DFT results

formula & space group & case & theory & remark & result & measured \\
\hline
orthorhombic Ge1 Sn1 & Pmma & - & PET-OMAD-S (machine-learned potential) & - & cell volume per atom 28.6 Å3/atom & - \\
trigonal C6 Hf3 Si2 Ti1 & P31m & - & AM05 & - & reciprocal of the direction-averaged inverse hole effective mass 0.596 m0 & - \\
cubic Ca3 Pb1 & Pm-3m & - & GGA-PBE & doubtful: the cell and its end members may not have kept one structure & mixing energy relative to Ca and Pb in the Fm-3m structure -388.1 meV atom⁻¹ & - \\
BN & - & (110) film, about 9 Å thick, with Al for the outermost B & DFT-LDA & - & calculated smallest valence-to-conduction band gap at the same k-point 0.236 eV & - \\
monoclinic Si6 V1 W2 & C2/m & - & GGA-PBE & - & cell volume per atom 13.4 Å3/atom & - \\
rhombohedral Ba1 O6 Ta3 & R3m & - & r²SCAN & - & enthalpy of formation -2.37 eV/atom & - \\
γ-GaSe & - & free-standing 2D crystal, thickness 1 layer & rev-vdW-DF2 & - & calculated bandgap energy 1.87 eV & GaSe (R3m): band gap 2.3 eV (film, doped, 3 layers, 77 K, Scanning tunnelling spectroscopy) \\
B2 MnZn & - & Al$_{\mathrm{Zn}}$, 1 in every 16 substituted & GGA-PBE & - & unit cell dimension a 3.023 Å; average nearest-neighbor distance at the 8-coordinate dopant site 2.628 Å; change in average atomic volume 0.080 % & - \\